Simulation summary

[PET-OMAD-S+D3(BJ) (machine-learned potential)] ordered InSe0.75S0.25 (P3m1): atomic volume = 26.6 Å3/atom
[GFN1-xTB (tight binding)] ordered Sn0.2Si0.3Ge0.5 (R3m): lowest zone-center optical phonon frequency (negative if imaginary) = 27.72 cm-1
[GGA-PBE] cubic scandium nitride: bulk modulus K = 199 GPa; vs experiment: bulk modulus = 221 GPa (powder, synchrotron XRD in a diamond anvil cell to 53.9 GPa)
[GGA-PBEsol] platinum (Pt): atomic volume = 15.1 Å3/atom; vs experiment: volume = 15.08 Å³/atom (diffraction)
[HSE06@PBE] HfZr2O6 (Immm), at 7.5 GPa: calculated band gap = 5.59 eV
[GGA-PBEsol] Nb8C3N5 (Amm2), ε_[010] = +1.5%, uniaxial: d_max from Nb to its first coordination shell = 2.267 Å, ⟨ε⊥⟩ = -0.245 %
[GGA-PBEsol] RhRu3 (Pm-3m), under biaxial strain of +3% in the (110) plane: calculated band gap = 0.00 eV
[LAK] cesium silver antimony bromide (Cs2AgSbBr6) (Fm-3m), keeping the Cs2AgSbI6 lattice: electron effective mass = 0.30 m₀
[rSCAN] Ru2Mo2CN3 (P3m1): N(E) within ~0.2 eV of EF = 0.799 states/eV per atom
[PBE+rVV10L+U] Tl2Pb2CuO6 (I4/mmm): N(E) within ~0.4 eV of EF = 0.087 states/eV per atom
[GGA-PBE] iron (Fe) (I4/mmm), ε_[100] = -0.8%, uniaxial: N(E) within ~0.4 eV of EF = 1.261 states/eV per atom, largest local magnetic moment (spin contribution) = 1.563 Bohr magnetons, energy difference ΔE with respect to the unstrained lattice = 1.111 meV per atom, uniaxial stress (tension positive) = -4.230 GPa; vs experiment: unstrained Fe (fcc, Fm-3m): ordered moment = 0.7 μB (for Fe, metastable fcc phase)
[GGA-PBE] ordered Mg0.5Zn0.5O (Cmmm): electron effective mass = 0.28 m₀
[SevenNet-0 (machine-learned potential)] ordered Sn0.6Si0.4 (Cm): lowest zone-center optical phonon frequency (negative if imaginary) = 46.46 cm-1
[GGA-PBE] PtCoGeSi (Pm): minimum first-shell coordination distance d_min of Ge = 2.383 Å, d_max from Ge to its first coordination shell = 2.853 Å
[MACE-MPA-0 (machine-learned potential)] Ti3YLa2O9 (P-3m1) (remark: without LO-TO splitting): highest phonon wavenumber at q = 0 (without LO–TO splitting) = 669 cm-1
[SevenNet-0 (machine-learned potential)] ScGeSbTe4 (F222): atomic volume = 31.1 Å3/atom